| Crystal | Symmetry | Case | Method | Remark | Result | expt. |
|---|---|---|---|---|---|---|
| 1T-NbTe2 | P-3m1, No. 164 | ultrathin sheet, 4 layers thick | r²SCAN | - | theoretical band gap 0.00 eV | bulk NbTe2 (C2/m): band gap 0 eV (a metal, no gap) |
| LaYRu4 | F-43m, No. 216 | Mn incorporated on the Ru sublattice (MnRu), 1 of 16 replaced | PBEsol | - | lattice constant a 7.529 Å; mean distance from the doped site to its 6 nearest neighbours 2.605 Å; change in volume per atom -0.198 % | - |
| ordered In0.75Al0.25As | Pm, No. 6 | Zn incorporated on the Al sublattice (ZnAl) (site 1 of 2), 1 of 4 replaced | r2SCAN+D3(BJ)-ATM | - | theoretical widest gap near the Fermi level 0.617 eV; theoretical gap between filled and empty levels 0.000 eV | - |
| Sr3Ta2O8 | R-3m, No. 166 | - | r²SCAN | - | lattice constant a 5.939 Å; lattice constant c 20.08 Å | - |
| FeCoPt4Ni2 | I4/mmm | (100) surface, 5.7 Å film | HSE06 | doubtful: it includes the strain energy of another functional's geometry | surface energy 1.97 J/m² | - |
| Cu2Al2SeTe3 | Cm | - | r²SCAN | - | density 5.141 g/cm³; mean distance to the nearest neighbour 2.494 Å; lattice constant a 11.79 Å; lattice constant b 8.411 Å; lattice constant c 8.379 Å; β of the conventional cell 90.35 ° | - |
| Ga2Te5 | I4/m, No. 87 | Pb incorporated on the Ga sublattice (PbGa), 1 of 16 replaced | HSE06 | - | theoretical widest gap near the Fermi level 0.648 eV; net spin moment of the cell 1 μB; largest spin moment on one atom 0.151 μB | Ga2Te5 (I4/m): smallest direct gap 1.36 eV (film, optical absorption corrected for scattering) |
| D03 WTa3 | - | - | r²SCAN | - | volume 17.4 Å³ per atom | - |